cubic AlTe (Fm-3m, No. 225), -1.5% uniaxial strain along [001] | r²SCAN | density of states within about 0.2 eV of the Fermi level: 0.431 states/eV per atom | mean Fermi velocity: 9.847 10⁵ m/s | energy relative to the unstrained cell: 1.630 meV/atom | uniaxial stress, positive in tension: -1.562 GPa
NbMnRu2 (P4/mmm) | AM05 | magnetic moment: 0.95 μB/atom
cubic SnInLaSc (F-43m, No. 216) | HSE06 | computed band gap: 0.00 eV
tetragonal GeSi11 (P-4m2, No. 115) | PBEsol | bulk modulus: 92 GPa
gamma-TeO2 | N12 | volume: 15.8 Å³/atom [observed: volume 15.23 Å³/atom (diffraction)]
orthorhombic Pd3TiSc2 (Cmmm, No. 65) | HSE03 | volume: 17.4 Å³/atom
cubic BiIn4P3 (P-43m, No. 215) | BLYP | energy of mixing from InP and InBi in the F-43m structure: 66.90 meV/atom
hexagonal In3Ni2Sr (P6/mmm, No. 191) | PBEsol | formation energy: -0.23 eV/atom
RbLiBr2 (R-3m) | r2SCAN0+SOC | volume: 29.6 Å³/atom [observed: RbLiBr2 (Cmcm): volume 31.56 Å³/atom (diffraction)]
orthorhombic SnLi2O3 (Cmmm, No. 65), +2.4% uniaxial strain along [100], other dimensions held | HSE06 (remark: without LO-TO splitting) | highest zone-center phonon: 633 cm-1
trigonal Al3Ga2InSb6 (P3m1, No. 156), at 4 GPa | HSEsol | computed band gap: 1.01 eV
HfTeSe (C2/m), +1.5% biaxial strain in the (100) plane, other dimensions held | r2SCAN+D3(BJ) | lowest optical phonon at the zone centre (negative if imaginary): 54.69 cm⁻¹
tetragonal ZnSrSi2N4 (I-4, No. 82) | r²SCAN | mean lattice thermal conductivity at 300 K: 2.332 W/(m K) | lattice thermal conductivity across the c axis at 300 K: 2.568 W/(m K) | lattice thermal conductivity along the c axis at 300 K: 1.858 W/(m K) | mean lattice thermal conductivity at 300 K with a single isotope of each element: 2.346 W/(m K)
Sc2SSe2 (Immm), +3% biaxial strain in the (001) plane, other dimensions held | r2SCAN0 | computed band gap: 2.51 eV
Ga5AlN4P2 (P3m1) | PBEsol (remark: without LO-TO splitting) | highest zone-center phonon: 634 cm-1
Cu2InGaSe2Te2 (C2) | HSE06 | computed smallest direct gap: 0.945 eV